Calculated properties

When CFN (Pmmn, No. 59) is calculated with r2SCAN+D3(BJ), the calculated VBM–CBM gap is 6.11 eV.
When TiNbMo2N4 (P-3m1) (on the lattice of HfNbMo2N4) is calculated with r2SCAN, the calculated VBM–CBM gap is 0.00 eV.
We ran vdW-DF2 on SrPb2SnTe3S (Pm, No. 6) ([100] axis strained by +2%, remaining dimensions unchanged) and found that its calculated VBM–CBM gap is 0.93 eV.
When GdOCl (P4/nmm) (-3% uniaxial strain along [001]) is calculated with optB86b-vdW+U+SOC, the calculated VBM–CBM gap is 4.55 eV.
We ran LAK on PtSbS (P2_13, No. 198) and found that its calculated VBM–CBM gap is 0.00 eV. Measurements on it find a band gap of 0 eV (a metal, no gap).
We ran HSE03 on cinnabar-type mercury telluride (-3.6% strain applied along the [0001] axis) and found that its calculated VBM–CBM gap is 1.14 eV. As measured, unstrained HgTe (F-43m) has a band gap of 0 eV (a semimetal, at an unstated temperature).
When stannite Cu2CdSnTe4 is calculated with r2SCAN+SOC, the calculated VBM–CBM gap is 0.00 eV.
We ran HSE12s on ScTl3C3 (P6_3/mmc, No. 194) and found that its calculated VBM–CBM gap is 0.00 eV.
We ran PBEsol on Cs6BiSbSe6 (R3m, No. 160) and found that its calculated VBM–CBM gap is 1.58 eV.
We ran PBEsol on Ba3SrNi2As2O12 (P-4m2, No. 115) and found that its calculated VBM–CBM gap is 0.00 eV.
When Ge2Sb2Se5 (Cm, No. 8) (+1.5% strain applied along the [100] axis) is calculated with GW (G₀W₀@HSE06), the calculated VBM–CBM gap is 0.33 eV.
When MgCd3Te4 (P-43m, No. 215) is calculated with BLYP, the calculated VBM–CBM gap is 1.12 eV.